{"compound": "CoNiCuSn2", "space_group": "P3m1", "method": "HSE12s+SOC", "remark": "doubtful: the cell isn't fully relaxed", "atomic volume [Å3/atom]": 16.4}
{"compound": "CdAlPSe", "space_group": "R3m", "method": "WC", "atomic volume [Å3/atom]": 23.9}
{"compound": "WN", "space_group": "Cm", "method": "r²SCAN", "atomic volume [Å3/atom]": 10.9, "observed": "WN (P-6m2): volume = 10.23 Å³/atom (diffraction)"}
{"compound": "Sc2CoPd", "space_group": "P4/mmm", "method": "HSE", "atomic volume [Å3/atom]": 17.2}
{"compound": "Zr3N2", "space_group": "R-3m", "system": "at 4.5 GPa", "method": "HSE", "atomic volume [Å3/atom]": 14.1}
{"compound": "V3W", "space_group": "P4/mmm", "method": "HSE", "atomic volume [Å3/atom]": 13.7}
{"compound": "ScZn2Al3", "space_group": "P6/mmm", "method": "PET-OMat-S (machine-learned potential)", "atomic volume [Å3/atom]": 17.6}
{"compound": "Hf3TiC2N2", "space_group": "P-6m2", "method": "r2SCAN+rVV10", "atomic volume [Å3/atom]": 11.5}
{"compound": "HfNbMoN3", "space_group": "P312", "method": "optB86b-vdW", "atomic volume [Å3/atom]": 10.9}
{"compound": "Ir4Cu3", "space_group": "R3", "method": "optB86b-vdW", "atomic volume [Å3/atom]": 13.4}
{"compound": "Be3ZnSe4", "space_group": "P-43m", "system": "(110) biaxial strain, ε = +1%", "method": "r2SCAN+D4", "atomic volume [Å3/atom]": 18.6}
{"compound": "ZrRu2In", "space_group": "Fm-3m", "method": "PET-OMat-S (machine-learned potential)", "atomic volume [Å3/atom]": 17.1}
{"compound": "TaInS2", "space_group": "P-6m2", "system": "[0001] axis strained uniaxially by -1.2%", "method": "PET-OMAD-S (machine-learned potential)", "atomic volume [Å3/atom]": 19.9}
{"compound": "Na2YLiI5Br", "space_group": "P1", "method": "GGA-PBEsol", "atomic volume [Å3/atom]": 35.9}
{"compound": "ordered BeS0.5Se0.5", "space_group": "P-4m2", "system": "[110] axis strained uniaxially by +0.8%", "method": "GGA-PBEsol", "atomic volume [Å3/atom]": 15.5}
{"compound": "ordered Ga0.875Al0.125", "space_group": "P-6m2", "method": "GGA-PBEsol", "atomic volume [Å3/atom]": 17.6}
{"compound": "CrB3", "space_group": "R-3m", "method": "PET-OMat-S (machine-learned potential)", "atomic volume [Å3/atom]": 7.9}
{"compound": "RuGa2", "space_group": "Fddd", "system": "at 6 GPa", "method": "r²SCAN", "atomic volume [Å3/atom]": 13.6}
{"compound": "Hg3Zn3Se4Te2", "space_group": "Cm", "system": "at 1 GPa", "method": "GGA-PBEsol", "atomic volume [Å3/atom]": 26.8}
{"compound": "MgPtRhIn", "space_group": "F-43m", "method": "PET-OMAD-S (machine-learned potential)", "atomic volume [Å3/atom]": 15.8}
{"compound": "BeHg3TeS3", "space_group": "R3m", "system": "[1-100] axis strained uniaxially by -1.6%", "method": "GGA-PBEsol", "atomic volume [Å3/atom]": 23.9}
{"compound": "HfGeO4", "space_group": "Cmmm", "method": "r²SCAN", "atomic volume [Å3/atom]": 10.9, "observed": "HfGeO4 (I41/a): volume = 10.34 Å³/atom (diffraction)"}
{"compound": "Ag2InGaTe4", "space_group": "I-4", "system": "at 8 GPa", "method": "HSE", "atomic volume [Å3/atom]": 28.4}
{"compound": "Ti2Ru3Sn", "space_group": "P-3m1", "method": "r²SCAN", "atomic volume [Å3/atom]": 15.0}